Calculated properties

Task: estimate the LDA (VWN) result for face-centered cubic silver.
Answer: ⟨vF⟩ 13.85 10⁵ m/s

Q: What does DFT (PBE) give for Tl (space group Im-3m)?
A: The ⟨vF⟩ is 12.12 10⁵ m/s.

Q: What does SCAN give for hcp Rh (space group P63/mmc) (remark: doubtful)?
A: The ⟨vF⟩ is 4.092 10⁵ m/s.

Q: What does DFT-LDA give for silver indium selenide (space group P3m1, No. 156) (remark: doubtful)?
A: The ⟨vF⟩ is 2.501 10⁵ m/s.

Task: estimate the DFT-LDA result for NiCu (space group Pm-3m, No. 221).
Answer: ⟨vF⟩ 2.135 10⁵ m/s and maximum site-projected spin moment 0.174 μ_B

Task: estimate the DFT (PBE) result for rock-salt terbium nitride.
Answer: ⟨vF⟩ 0.865 10⁵ m/s and maximum site-projected spin moment 5.878 μ_B
Experiment gives it an ordered moment of 7 μB (rock salt, for Tb).

Q: What does PW91 give for FePtGa2 (space group P4/mmm, No. 123)?
A: The ⟨vF⟩ is 4.805 10⁵ m/s.

Q: What does DFT (r2SCAN) give for TaNbP2 (space group P-6m2, No. 187)?
A: The ⟨vF⟩ is 4.078 10⁵ m/s.

Q: What does DFT (r2SCAN) give for B2 PdCu (space group Pm-3m)?
A: The ⟨vF⟩ is 4.333 10⁵ m/s.

Task: estimate the WC result for hexagonal close-packed iridium (remark: doubtful).
Answer: ⟨vF⟩ 5.276 10⁵ m/s

Q: What does DFT-LDA give for W3Mo (space group Cmmm, No. 65) (remark: doubtful)?
A: The ⟨vF⟩ is 7.435 10⁵ m/s.

Task: estimate the DFT (PBEsol) result for NiCu2 (space group Immm, No. 71).
Answer: ⟨vF⟩ 4.773 10⁵ m/s

Task: estimate the DFT (PBEsol) result for Fe2Co (space group Fmmm, No. 69).
Answer: ⟨vF⟩ 3.550 10⁵ m/s, spin polarization P close to the Fermi level -31.67 % and maximum site-projected spin moment 2.449 μ_B

Task: estimate the DFT-LDA result for O1-CoO2 (space group P-3m1).
Answer: ⟨vF⟩ 1.524 10⁵ m/s

Task: estimate the WC result for auricupride (Cu3Au) (remark: doubtful).
Answer: ⟨vF⟩ 8.389 10⁵ m/s

Task: estimate the DFT-LDA result for B2 IrAl.
Answer: ⟨vF⟩ 4.542 10⁵ m/s

Task: estimate the DFT (PBE) result for Ag2GaSn (space group P-6m2) (remark: doubtful).
Answer: ⟨vF⟩ 9.191 10⁵ m/s

Task: estimate the DFT (PBE) result for NbMo2 (space group P-3m1, No. 164) (remark: doubtful).
Answer: ⟨vF⟩ 7.361 10⁵ m/s

Task: estimate the DFT (PBEsol) result for HfZrN2 (space group P-6m2, No. 187) (remark: doubtful).
Answer: ⟨vF⟩ 4.782 10⁵ m/s

Q: What does revPBE+D3(BJ) give for LuIn3 (space group Pm-3m, No. 221) (remark: doubtful)?
A: The ⟨vF⟩ is 7.277 10⁵ m/s.

Q: What does DFT (PBE) give for L12 PtNi3 (space group Pm-3m) (remark: doubtful)?
A: The ⟨vF⟩ is 2.364 10⁵ m/s.

Q: What does rSCAN give for barium monosilicide (space group Cmcm, No. 63) (remark: doubtful)?
A: The ⟨vF⟩ is 2.426 10⁵ m/s.

Q: What does DFT (PBE) give for Heusler TiCo2Sn (space group Fm-3m, No. 225)?
A: The ⟨vF⟩ is 2.979 10⁵ m/s and the maximum site-projected spin moment is 0.987 μ_B.
As measured, it has an ordered moment of 1.03 μB (for Co, Moment per Co).

Q: What does RPBE give for TeS3 (space group Im-3m, No. 229) (remark: doubtful)?
A: The ⟨vF⟩ is 11.02 10⁵ m/s.